| Compound | Space group | Case | measured | Functional | Remark | Result |
|---|---|---|---|---|---|---|
| α-aluminum oxide | - | Fe_{i} defect, charge state +2, free-carrier scattering neglected, defect concentration 1 × 10²⁰ cm⁻³, directionally averaged | - | r2SCAN + T-matrix and Boltzmann transport | this method missed its lab check on dopants that give free carriers; the defect's scattering is probably a little low | reduction of the lattice thermal conductivity at 300 K 21 %; added thermal resistivity at 300 K 6.8 m K/kW |
| vacant O site near the interface of the Hf0.5Zr0.5O2/SiO2 stack on the (001) face of Si | - | 4.7 Å into the amorphous Hf0.5Zr0.5O2 from interface 3, the second interface of SiO2 with Hf0.5Zr0.5O2, at a site bonded to 2 Hf + 1 Zr | - | DFT (r2SCAN) | one site in one model; includes a wider rearrangement of the stack; not converged with the cell's size; a lower structure may be missing; the same calculation in HSE06 missed its lab check | effective correlation energy U (charge +1) -0.88 eV |
| the aqueous cleavage of the Si-N bond of Si(NH2)2F-NH2 (a cluster model of silicon nitride) by HF with H3O⁺ | - | 3 further explicit waters, etchant at 1 mol/L, its parts already together, associative path | - | ωB97M-V/SMD//B3LYP-D4 | this method missed its lab check | Gibbs energy of the fourth intermediate relative to the separated reactants (adduct, 25 °C) -113.6 kJ/mol; Gibbs energy of the third transition state relative to the separated reactants (3 H transfers, 25 °C) -100.0 kJ/mol; Gibbs energy of the fifth intermediate relative to the separated reactants (adduct, 25 °C) -180.5 kJ/mol; Gibbs energy of the fourth transition state relative to the separated reactants (Si-N breaks, 25 °C) -128.7 kJ/mol; Gibbs energy of the product complex relative to the separated reactants (25 °C) -196.0 kJ/mol |
| alpha-quartz silicon dioxide | P3_221 | Mg_{Si} defect, net magnetization 1 μB (q = -1), 0 μB (q = -2) | - | hybrid DFT (HSE06) | such values missed their lab check | relaxation energy (charge -1, from the geometry of charge -2) 0.83 eV; Huang Rhys factor (charge -1, from the geometry of charge -2) 19; effective phonon energy (charge -1, along the -1/-2 configuration coordinate) 30 meV; relaxation energy (charge -2, from the geometry of charge -1) 1.36 eV; Huang Rhys factor (charge -2, from the geometry of charge -1) 30; effective phonon energy (charge -2, along the -1/-2 configuration coordinate) 38 meV |
| wurtzite AlN doped with 25% Y on the cation sites, with the dopants aligned in continuous columns along the c axis | - | Al36Y12N48 supercell, zero stress | - | r2SCAN+rVV10 | - | mean Bader charge of Al 2.48 e; mean Bader charge of Y 1.98 e; mean Bader charge of N -2.36 e |
| polar orthorhombic (Pca21) HfO2 with Sr on 6.25% of the cation sites and compensating vacancies on 3.12% of the O sites, with the dopants filling adjacent cation planes in turn, normal to the polar phase's c axis | - | stress-free, Hf30Sr2O62 cell, single domain, axis 1 the long one and 3 along the polarization as counted from fluorite | - | hybrid DFT (HSE06) | not checked against measurements | piezoelectric constant d33 -0.8 pm/V; piezoelectric constant d31 -2.1 pm/V; piezoelectric constant d32 -4.0 pm/V; piezoelectric constant d15 -3.5 pm/V; piezoelectric constant d24 5.3 pm/V; piezoelectric constant d33,f of a clamped film (along c) -2.63 pm/V |
| Ni2Al3 | P-3m1 | Ni on Al's site, site of multiplicity 1 and symmetry -3m. | - | RPBE + dilute-defect thermodynamics with r2SCAN vibrations | not checked against measurements | log10 of the equilibrium concentration per lattice site at 400 °C (stoichiometric crystal) -18.4; log10 of the equilibrium concentration per lattice site at 400 °C (0.2 at.% excess Al) -19.9; log10 of the equilibrium concentration per lattice site at 400 °C (0.2 at.% excess Ni) -16.1 |
| H-covered Si(001)-2×1, strained by +3.0% in its plane | - | reaction Si2H6(g) + H* → SiH3* + SiH4(g) (exchange with a surface group; the molecule's Si atom gives one of its own H atoms to the leaving group, and takes the surface's) at a surface Si atom, 2.51 nm² cell | - | r2SCAN+rVV10 | not checked against measurements | activation barrier (from the adsorbed state) 1.91 eV; transition-state energy (relative to the separated reactants) 1.53 eV; reverse barrier (from the adsorbed products) 2.04 eV; overall barrier (largest rise from any state to a later one, desorption included) 1.91 eV |
| hexagonal tungsten carbide | P-6m2 | V_W–O complex | - | RPBE on rescaled r2SCAN geometries | not checked against measurements | log10 of the vacancies per host atom needed to trap half of the O (100 °C) -56.3; log10 of the vacancies per host atom needed to trap half of the O (400 °C) -31.9; log10 of the vacancies per host atom needed to trap half of the O (800 °C) -20.6 |
| amorphous InGaZnO4 | - | O atom (neighbours Zn at 1.89 Å (which has 4 O), Ga at 1.92 Å (4 O), Ga at 2.09 Å (6 O), In at 2.18 Å (6 O)), defect-free, quenched sample 6, 1 eV broadening, energy scale calibrated to ZnO's measured peak | - | r2SCAN with half a core hole | not checked against measurements; a learned potential made the glass | peak cross-section of the O K-edge absorption (1st of 4 peaks) 1.52 Mb; peak cross-section of the O K-edge absorption (2nd of 4 peaks) 1.01 Mb; peak cross-section of the O K-edge absorption (3rd of 4 peaks) 0.78 Mb; peak cross-section of the O K-edge absorption (4th of 4 peaks) 0.46 Mb |
| near-interface V_N in a SiO2/Si3N4 stack | - | 3.1 Å from interface 1 in a-Si3N4, coordinated by 3 Si | - | hybrid DFT (HSE06) | one site in one model; a metastable level; a nearby site is lower; a lower state of another sort isn't counted; not converged with the cell's size; this method missed its lab check; includes rebonding | vertical level above valence band of amorphous Si3N4 (charge -2 to -3) 4.79 eV; relaxation energy after the vertical transition (charge -2 to -3) 2.06 eV; vertical level above valence band of amorphous Si3N4 (charge -3 to -2) 2.08 eV; relaxation energy after the vertical transition (charge -3 to -2) 0.65 eV; mass-weighted displacement ΔQ between the charge states (-2/-3) 10.1 amu^½ Å |
| hexagonal Rh3W | P6_3/mmc | - | a = 5.453, c = 4.35 Å (diffraction) | DFT (PBEsol) | - | lattice constant a 5.4398 Å; lattice constant c 4.3276 Å |